DFT results

formula	space group	case	method	computed energy gap [eV]	experiment
InGa2Sb3	Cm	-	WC	0.0	-
CdHgBr4	C2/m	sheet, 2 layers	HSE06@PBE	3.1	-
monoclinic ZnWO4 (zinc tungsten oxide)	#13	(001) facet, film 12.3 angstroms in thickness	HSE06@PBE	4.6	-
orthorhombic MgAu2SiS4	#31	-	HSE06@PBE	2.6	-
ScSnGeSbTe5	P3m1	-	rVV10	0.5	-
(010)-oriented monoclinic MgCd2SeTe2 surface	#8	film 9.0 angstroms in thickness	HSE06@PBE	2.5	-
orthorhombic CsRbAl2As2O7	#44	-	HSE06@PBE	4.9	-
W2MoS3Se3	Cm	sheet, 2 layers	PBE+D3(BJ)	1.2	-
cubic LaB12 (lanthanum boride)	#225	(001) facet, film 11.4 angstroms in thickness	PBE+D3	0.0	-
monoclinic ordered HfS1.5Se0.5	#8	sheet, 3-layer-thick film	PBE0@PBE	2.4	-
monoclinic SnPbSi4C5Ge	#8	-	DFT-PBE	0.0	-
high-temperature clinoenstatite (MgSiO3)	-	(001) facet, film 9.9 angstroms in thickness	HSE06@PBE	4.8	bulk MgSiO3 (enstatite, Pbca): band gap 8.8 eV (300 K, normal-incidence specular reflectance)
trigonal CuI (copper iodide)	#156	-	PBE+D3(BJ)+SOC	1.7	CuI (F-43m): band gap 2.95 eV
rhombohedral ordered In0.5Al0.5P0.5As0.5	#160	-	DFT (LDA)	0.8	-
ilmenite-type MgGeO3	-	-	HSEsol	5.8	MgGeO3 (Pbca): optical gap 5.68 eV (polycrystal, 295 K, diffuse reflectance)
tetragonal SnCuO2 (tin copper oxide)	#99	sheet, 1-layer	DFT-PBEsol	0.0	-